At the r²SCAN level, GeCu<sub>2</sub>O<sub>4</sub> (Fddd) (remark: not the ground state) shows a maximum site-projected spin moment of 0.669 μB. As measured, GeCu2O4 (I41/amd) has an ordered moment of 0.89 μB (for Cu, 2 K, neutron powder diffraction).